Calculated properties

AlB2-type titanium diboride, -2% isotropic strain within the (11-20) plane / PBEsol / unit-cell parameter a: 2.978 Å / cell length c: 3.123 Å / density ρ: 4.751 g/cc / mean nearest-neighbour distance: 1.913 Å / shortest center-to-vertex distance in the Ti coordination polyhedron: 2.312 Å / longest center-to-vertex distance in the Ti coordination polyhedron: 2.340 Å; vs measured: unstrained TiB2 (P6/mmm): density = 4.48 g/cm³ (fiber); unstrained TiB2 (hexagonal, P6/mmm): a = 3.026 Å
Mn3Fe3Sn2 (P4mm) / LAK (remark: doubtful) / mean atomic volume: 16 Å^3/atom
tetragonal BaO (barium oxide) (P4/nmm) / optB88-vdW / average electron effective mass: 0.54 mₑ; vs measured: BaO (phase not stated): electron mass = 0.59 m_e (600 K, Hall mobility)
LaAs (P63/mmc), started as wurtzite / PBE+D3 / G_Hill: 11.22 GPa / aggregate Young's modulus Y (VRH): 31.45 GPa / relative energy (rocksalt phase = 0): 276.9 meV atom⁻¹
orthorhombic Zr2CSi (Pmmn), external pressure of 12 GPa / PBE / unit-cell parameter a: 3.243 Å / unit-cell edge length b: 5.016 Å / cell length c: 7.443 Å / density ρ: 6.104 g/cc / mean nearest-neighbour distance: 2.334 Å / average first-shell bond length around the Zr site: 2.349 Å
hcp copper, external pressure of 6 GPa / PBEsol / unit-cell parameter a: 2.495 Å / cell length c: 4.075 Å / density ρ: 9.603 g/cc / mean nearest-neighbour distance: 2.495 Å / shortest center-to-vertex distance in the Cu coordination polyhedron: 2.495 Å / longest center-to-vertex distance in the Cu coordination polyhedron: 2.495 Å; vs measured: Cu (fcc, Fm-3m) at ambient pressure: density = 8.9 g/cm³ (298 K)
cubic double perovskite Cs2NaBiI6, +0.75% isotropic strain within the (111) plane / r²SCAN / mean atomic volume: 48 Å^3/atom
Zr3Ag3Zn2 (Pmm2) / PET-OMat-S (machine-learned potential) / formation energy per atom: 0.0 eV atom⁻¹
LiBiCl4, sheet, -1.5% biaxial strain in its plane / PBE / calculated energy band gap: 3.0 eV
monoclinic ZrTiNb4N6 (C2), external pressure of 3 GPa / r²SCAN / calculated energy band gap: 0.0 eV
FeCo9 (Amm2), at 1.5 GPa / PBE / magnetization M: 1.7 μB per atom
bismuth-IV / PBEsol / mean atomic volume: 31 Å^3/atom; vs measured: Bi (R-3m): volume = 35.39 Å³/atom (diffraction)
tetragonal CsNaPb2I6 (P4/mmm) / PBEsol / average electron effective mass: 0.16 mₑ
orthorhombic RbTaO3 (rubidium tantalate) (Amm2), fixed KTaO3 cell / PBE / lowest zone-center optical phonon frequency (negative if imaginary): 49.05 cm⁻¹ / average high-frequency dielectric constant: 5.574 / orientationally averaged refractive index in the long-wavelength limit: 2.361
trigonal In8P2As3Sb3 (P3m1) / MACE-MPA-0 (machine-learned potential) / elastic stiffness c44: 17.92 GPa / νH: 0.321 / hardness (Vickers, empirical estimate): 2.962 GPa / polycrystalline longitudinal sound velocity: 3.771 km/s / transverse sound velocity vt of the polycrystalline aggregate: 1.938 km/s / elastic Debye temperature θD: 205.2 K
cubic VGe3 (Pm-3n), +1.5% [111] uniaxial strain / PBEsol / unit-cell parameter a: 5.015 Å / density ρ: 7.083 g/cc / mean nearest-neighbour distance: 2.576 Å / shortest center-to-vertex distance in the Ge coordination polyhedron: 2.507 Å / longest center-to-vertex distance in the Ge coordination polyhedron: 3.104 Å / mean ε_trans: -0.762 %
monoclinic Cd4S2SeTe (Cm), -3% isotropic strain within the (001) plane / PBEsol (remark: doubtful: the gap is so narrow that the bands may be inverted) / average electron effective mass: 0.07 mₑ
trigonal CdZnSSe (P3m1), external pressure of 2 GPa / PBE (remark: without LO-TO splitting) / highest optical phonon frequency at Γ: 316 cm⁻¹
Si6CGe5 (P3m1), -0.8% biaxial strain in the (0001) plane / PBE / mean atomic volume: 20 Å^3/atom
orthorhombic HfTiNi2Sn2 (Pmn21), +4.5% isotropic strain within the (100) plane / PBE / lowest zone-center optical phonon frequency (negative if imaginary): 70.93 cm⁻¹
trigonal Ga2AlP3 (P3m1), +1.2% isotropic strain within the (0001) plane / GFN1-xTB (tight binding) / strain energy: 2.854 meV atom⁻¹ / average in-plane stress (tensile positive): 1.716 GPa
orthorhombic VSe (vanadium monoselenide) (Cmcm), [010], [001] shear strain component = +2.25% / RPBE / magnetization M: 0.0 μB per atom
rhombohedral GaInN2 (R-3m) / PET-OMAD-S (machine-learned potential) / mean atomic volume: 11 Å^3/atom
monoclinic RuNiSi2 (P21) / PET-OMat-S (machine-learned potential) / lowest zone-center optical phonon frequency (negative if imaginary): 132.9 cm⁻¹